{"formula": "Na3LiDy4Pd24O32", "sg": "Imm2, orthorhombic", "xc": "DFT-HSE06", "density [g/cm³]": 8.39, "energy above competing phases [meV/atom]": 5}
{"formula": "NbMo3B4", "sg": "Cm", "xc": "DFT-r2SCAN", "net magnetic moment [μB per atom]": 0.00}
{"formula": "NiCuZnAl", "sg": "F-43m", "xc": "DFT-r2SCAN", "formation energy [eV per atom]": -0.33}
{"formula": "Ca16HgSn15O48", "sg": "R3, rhombohedral", "xc": "B3LYP", "computed band gap with spin-orbit coupling [eV]": 2.29, "density [g/cm³]": 5.11, "energy above competing phases [meV/atom]": 34}
{"formula": "Cs2Rb2PdTe2Cl2", "sg": "Cmcm, orthorhombic", "xc": "r²SCAN+rVV10", "formation energy [eV per atom]": -1.56}
{"formula": "LaAsS", "sg": "Pnma, orthorhombic", "xc": "r²SCAN+rVV10", "bulk modulus [GPa]": 75}
{"formula": "HfTaOs2", "sg": "Fm-3m, cubic", "case": "(110) face", "xc": "r²SCAN+rVV10", "work function [eV]": 4.67}
{"formula": "CeRhPd6", "sg": "P4/mmm", "xc": "DFT-r2SCAN", "shear modulus [GPa]": 47, "Young's modulus [GPa]": 130}
{"formula": "Sr7ZnMn16F48", "sg": "P31m, trigonal", "xc": "DFT-HSE06", "computed band gap [eV]": 4.12}
{"formula": "Ta3MoC4", "sg": "Pm-3m, cubic", "xc": "DFT-r2SCAN", "computed band gap [eV]": 0.00}
{"formula": "Ca16Hf15PoO48", "sg": "P-1", "xc": "PBE0", "volume [Å³ per atom]": 12.8}
{"formula": "Na3LiSi3B9", "sg": "R-3m, rhombohedral", "xc": "DFT-r2SCAN", "shear modulus [GPa]": 54, "Young's modulus [GPa]": 133}
{"formula": "LiMgZnInO4", "sg": "I-4m2, tetragonal", "xc": "DFT-r2SCAN", "formation energy [eV per atom]": -2.09}
{"formula": "Hf3GeO8", "sg": "P-1, triclinic", "xc": "DFT-r2SCAN", "shear modulus [GPa]": 83, "Young's modulus [GPa]": 217}
{"formula": "Ba3Pb2O3", "sg": "P4/nmm, tetragonal", "xc": "r²SCAN+rVV10", "density [g/cm³]": 7.77, "energy above competing phases [meV/atom]": 20, "cohesive energy [eV/atom]": 4.78, "states at Fermi level [per eV per atom]": 0.15}
{"formula": "Lu2ZnSe4", "sg": "Fd-3m, cubic", "xc": "DFT-r2SCAN", "density [g/cm³]": 6.76, "energy above competing phases [meV/atom]": 30, "cohesive energy [eV/atom]": 4.60}
{"formula": "FeCo4Ga5", "sg": "P4/mmm", "xc": "DFT-r2SCAN", "largest atomic moment [μB]": 2.41, "magnetisation [T]": 0.00, "size of the spin polarisation at Fermi level [%]": 2, "lead of parallel spins over the best other order [meV per magnetic atom]": -15}
{"formula": "GeSb(PO4)3", "sg": "R-3", "xc": "DFT-r2SCAN", "formation energy [eV per atom]": -2.09}
{"formula": "La3Cu3P4", "sg": "R-3m, rhombohedral", "xc": "DFT-r2SCAN", "net magnetic moment [μB per atom]": 0.00}
{"formula": "Y2WOs3Si4", "sg": "C222", "xc": "DFT-r2SCAN", "computed band gap [eV]": 0.00}
{"formula": "thortveitite (Sc2Si2O7)", "sg": "C2/m, monoclinic", "xc": "DFT-r2SCAN", "shear modulus [GPa]": 78, "Young's modulus [GPa]": 204, "measured": "Young's modulus 229 GPa (beta (type C), ceramic, 300 K, nanoindentation)"}
{"formula": "Y8RhSe7", "sg": "Cmmm, orthorhombic", "case": "(130) face", "xc": "DFT-r2SCAN", "surface energy [J/m²]": 0.74}
{"formula": "SrAl2ThO6", "sg": "P4/nbm", "case": "(211) surface", "xc": "DFT-r2SCAN", "surface energy [J/m²]": 1.48}
{"formula": "NaAlSiTeSe2S", "sg": "P1", "xc": "r²SCAN+rVV10", "shear modulus [GPa]": 10, "Young's modulus [GPa]": 26}
{"formula": "Ti7Ta5Pd16", "sg": "P4mm", "xc": "DFT-r2SCAN", "volume [Å³ per atom]": 15.7}
{"formula": "NiPdSi", "sg": "P4/nmm, tetragonal", "xc": "DFT-r2SCAN", "bulk modulus [GPa]": 201}
{"formula": "L21 Co2ZrSn", "xc": "DFT-r2SCAN", "largest atomic moment [μB]": 1.25, "magnetisation [T]": 0.38, "size of the spin polarisation at Fermi level [%]": 100, "lead of parallel spins over the best other order [meV per magnetic atom]": 119, "measured": "saturation moment per atom 0.45 μB (polycrystal, SQUID magnetometry)"}
{"formula": "CdRe2O8", "sg": "Pa-3", "xc": "DFT-HSE06", "computed band gap [eV]": 6.04}
{"formula": "LaInPb5", "sg": "Cm", "xc": "DFT-r2SCAN", "formation energy [eV per atom]": -0.25}
{"formula": "tetragonal SrTiO3", "sg": "I4/mcm, tetragonal", "case": "element: O, temperature: 1200, vacancies: 2", "xc": "PET-MAD corrected by r²SCAN+U, by classical dynamics", "log10 of O's tracer diffusion coefficient (or its upper limit) at 1200 K with 2% of its sites empty, in dynamics under a potential corrected by DFT [cm²/s]": -6.81, "log ionic conductivity of O (or its upper limit) at 1200 K with 2% of its sites empty [log₁₀ of S/cm]": -1.29, "activation energy of O's diffusion with 2% of its sites empty, in dynamics under a potential corrected by DFT [eV]": 0.61}
{"formula": "Ni20InSn2B6", "sg": "Fm-3m, cubic", "case": "(100) face, spin-unpolarized", "xc": "DFT-r2SCAN", "work function [eV]": 4.71}
{"formula": "B14As3P11", "sg": "R3m, rhombohedral", "case": "(11-20) face", "xc": "r²SCAN+rVV10", "ionization potential [eV]": 5.50}